When ZnK4O3 (space group P-1, triclinic) is calculated with r2SCAN, the hydrostatic pressure coefficient of the energy gap is 116 meV/GPa, the computed slope of Eg versus the natural logarithm of volume is -3.38 eV, the computed volume deformation potential of the minimum direct band gap is -3.38 eV and the K is 29.1 GPa.

We ran r2SCAN on sodalite-type Al6Ca4O12Te and found that its hydrostatic pressure coefficient of the energy gap is 61.1 meV/GPa, its computed slope of Eg versus the natural logarithm of volume is -5.73 eV, its computed volume deformation potential of the minimum direct band gap is -5.70 eV and its K is 93.8 GPa.

When La2OSeF2 (space group R-3m, rhombohedral) is calculated with r2SCAN, the hydrostatic pressure coefficient of the energy gap is 27.7 meV/GPa, the computed slope of Eg versus the natural logarithm of volume is -2.70 eV, the computed volume deformation potential of the minimum direct band gap is -3.60 eV and the K is 97.3 GPa.

We ran r²SCAN+rVV10 on C16H14CuO6 (space group P21/c, monoclinic) and found that its hydrostatic pressure coefficient of the energy gap is -147 meV/GPa, its computed slope of Eg versus the natural logarithm of volume is 2.60 eV, its computed volume deformation potential of the minimum direct band gap is 3.22 eV and its K is 17.7 GPa.

When AgCuAlF6 (space group P-31c) is calculated with r2SCAN, the hydrostatic pressure coefficient of the energy gap is -54.7 meV/GPa, the computed slope of Eg versus the natural logarithm of volume is 2.77 eV, the computed volume deformation potential of the minimum direct band gap is 2.52 eV, the d(log moment)/d(log volume) is 0.20 and the K is 50.6 GPa.

We ran r2SCAN on PdBi2Ag2O6 (space group C2/m, monoclinic) and found that its hydrostatic pressure coefficient of the energy gap is -20.4 meV/GPa, its computed slope of Eg versus the natural logarithm of volume is 0.68 eV, its computed volume deformation potential of the minimum direct band gap is -0.07 eV and its K is 33.2 GPa.

When 2H-AgInO2 (space group P63/mmc) is calculated with r2SCAN, the hydrostatic pressure coefficient of the energy gap is 17.2 meV/GPa, the computed slope of Eg versus the natural logarithm of volume is -2.10 eV, the computed volume deformation potential of the minimum direct band gap is -3.08 eV and the K is 123 GPa.

When Be17Ca12O29 (space group F-43m, cubic) is calculated with r2SCAN, the hydrostatic pressure coefficient of the energy gap is -1.0 meV/GPa, the computed slope of Eg versus the natural logarithm of volume is 0.12 eV, the computed volume deformation potential of the minimum direct band gap is 0.12 eV and the K is 113 GPa.

We ran r2SCAN on MgCa2Ge2O7 (space group P-421m, tetragonal) and found that its hydrostatic pressure coefficient of the energy gap is 34.6 meV/GPa, its computed slope of Eg versus the natural logarithm of volume is -2.98 eV, its computed volume deformation potential of the minimum direct band gap is -1.98 eV and its K is 86.3 GPa.

We ran r2SCAN on TiCu2BaS4 (space group I222, orthorhombic) and found that its hydrostatic pressure coefficient of the energy gap is -69.0 meV/GPa, its computed slope of Eg versus the natural logarithm of volume is 2.33 eV, its computed volume deformation potential of the minimum direct band gap is 2.33 eV and its K is 33.8 GPa.

When V3Sr2O9 (space group P21/c, monoclinic) is calculated with r²SCAN+U, the hydrostatic pressure coefficient of the energy gap is -26.0 meV/GPa, the computed slope of Eg versus the natural logarithm of volume is 2.26 eV, the computed volume deformation potential of the minimum direct band gap is 2.26 eV, the d(log moment)/d(log volume) is 0.23 and the K is 86.9 GPa.

When AlAg7F12 (space group P-1, triclinic) is calculated with r2SCAN, the hydrostatic pressure coefficient of the energy gap is 24.0 meV/GPa, the computed slope of Eg versus the natural logarithm of volume is -1.00 eV, the computed volume deformation potential of the minimum direct band gap is -0.52 eV, the d(log moment)/d(log volume) is -0.66 and the K is 41.5 GPa.

When ordered CdSe0.25S0.75 (space group Pmn21, orthorhombic) is calculated with r²SCAN+rVV10, the hydrostatic pressure coefficient of the energy gap is 38.8 meV/GPa, the computed slope of Eg versus the natural logarithm of volume is -2.35 eV, the computed volume deformation potential of the minimum direct band gap is -2.35 eV and the K is 60.6 GPa.

When kyanite (Al2SiO5) (space group P-1, triclinic) is calculated with r2SCAN, the hydrostatic pressure coefficient of the energy gap is 52.7 meV/GPa, the computed slope of Eg versus the natural logarithm of volume is -10.1 eV, the computed volume deformation potential of the minimum direct band gap is -10.8 eV and the K is 191 GPa. Measurements on Al2SiO5 (P-1) find a bulk modulus of 193 GPa (single crystal, single-crystal X-ray diffraction to 4.56 GPa).

When AgTaO3 (silver tantalate) (space group R-3c, rhombohedral) is calculated with r2SCAN, the hydrostatic pressure coefficient of the energy gap is -8.6 meV/GPa, the computed slope of Eg versus the natural logarithm of volume is 1.68 eV, the computed volume deformation potential of the minimum direct band gap is 1.28 eV and the K is 195 GPa.

We ran r²SCAN+rVV10 on Tl5Se2Cl (space group P4/ncc, tetragonal) and found that its hydrostatic pressure coefficient of the energy gap is -171 meV/GPa, its computed slope of Eg versus the natural logarithm of volume is 4.41 eV, its computed volume deformation potential of the minimum direct band gap is 4.41 eV and its K is 25.8 GPa.